trisodium phosphide [Pm-3m, No. 221]
functional: optB88-vdW
volume: 41.7 Å³ per atom
observed: Na3P (P63/mmc): volume = 23.32 Å³/atom (165 K, diffraction)

Ti2WHf3 [P4/mmm, No. 123]
functional: BEEF-vdW
volume: 19.6 Å³ per atom

In2TaNbO8 [P2, No. 3]
functional: DFT-PBEsol
volume: 12.1 Å³ per atom

NaBaHgBi [F-43m, No. 216]
functional: LAK
volume: 36.2 Å³ per atom